Calculated properties

Compound, Symmetry, System, Theory, Remark, Result, observed
alpha-quartz germanium oxide, -, "(0001) slab, d_slab = 9.5 Å", SevenNet-0+D3(BJ) (machine-learned potential), -, surface energy 0.9 J/m2, -
PbTl, -, "thin film exposing the (11-20) face, approximately 10 Å thick, {110} in cubic notation", LDA, -, lattice constant a 5.865 Å; lattice constant b 5.913 Å; mean distance to the nearest neighbour 3.272 Å; height between the outermost atoms 8.296 Å, -
Sb4Se3Te3, C2/m, "(010) surface, 6.2 Å film", LDA, doubtful: it includes the strain energy of another functional's geometry, surface energy 0.7 J/m2, -
LiNaNbO6Ta, "R3, #146", "neutral niobium vacancy defect (VNb), 40-atom cell, chemical potentials of the pure elements", PBEsol, -, formation energy 17.2 eV, -
WS2, P63/mmc, "sheet, 3 layers", PBEsol, -, ionization energy 5.2 eV, "WS2 (R3m): ionisation energy 5.74 eV (film, 1 layer)"
Cu2GaInO4, "C2/m, #12", "neutral gallium vacancy defect (VGa), supercell of 32 atoms", PBEsol, -, net spin moment of the cell 3 μB; largest spin moment on one atom 0.243 μB, -
CoNiSi2, "Pmc2_1, #26", -, r²SCAN+rVV10, -, density of states within about 0.4 eV of the Fermi level 0.301 states/eV per atom, -
C8Nb3Si4Ta, "I-4m2, #119", -, PBEsol, -, density of states within about 0.4 eV of the Fermi level 0.555 states/eV per atom; energy of mixing from NbSiC2 and TaSiC2 in the P-4m2 structure -0.318 meV/atom, -
LaNb2O8Sc, "Cm, #8", -, SevenNet-l3i5 (machine-learned potential), -, elastic Debye temperature 410.7 K, -
GeRu2Si, "P2_1, #4", "(001) slab, d_slab = 14.5 Å", PBEsol, -, calculated band gap 0.0 eV, "bulk RuSi0.5Ge0.5 (alloy, P213): band gap 0.2 eV (electrical transport)"
FeCoB, Fmmm, "(110) surface, 7.1 Å film", LDA (VWN), -, density of states within about 0.2 eV of the Fermi level 0.818 states/eV per atom; spin polarisation near the Fermi level -32.28 %; largest spin moment on one atom 2.543 μB, -
CGeS4, "I-4, #82", "substitutional indium on the germanium site (InGe), 1 out of 5", PBEsol, doubtful, substitution energy 0.6 eV, -
Ni, Fm-3m, "(001) surface, 8.7 Å film", WC, -, density of states within about 0.2 eV of the Fermi level 1.663 states/eV per atom; spin polarisation near the Fermi level -78.75 %; largest spin moment on one atom 0.748 μB, -
AlGaO3, "R-3, #148", "neutral aluminum vacancy defect (VAl), 40-atom cell, chemical potentials of the pure elements", SevenNet-l3i5+D3(BJ) (machine-learned potential), -, formation energy 12.0 eV, -
C49 TiSi2, Cmcm, "(001) surface, 9.0 Å film", PBEsol, -, work function 4.6 eV, TiSi2 (Fddd): work function 4 eV
FeGe4Mn, -, "thin film exposing the (100) face, around 9 angstroms thick, outermost germanium swapped out for lead", PBE, -, mean distance to the nearest neighbour 2.527 Å; height between the outermost atoms 9.040 Å; distance from a replaced site to the nearest atom of the rest of the film 2.783 Å, -